Crystal; Symmetry; Case; Method; Result; experimental value
Ni; Fm-3m, no. 225; face-centered cubic starting structure; RPBE; "D(E) averaged from about 0.2 eV below to about 0.2 eV above EF 1.651 states/eV per atom; Fermi velocity averaged over the Fermi surface 2.874 10⁵ m/s; spin polarisation near the Fermi level -79.24 %; maximum site-projected spin moment 0.714 μ_B"; ordered moment 0.6 μB (for Ni, reduced to saturation at 0 K)
AuB3P3; Pm, no. 6; -; revPBE; D(E) averaged from about 0.2 eV below to about 0.2 eV above EF 0.163 states/eV per atom; -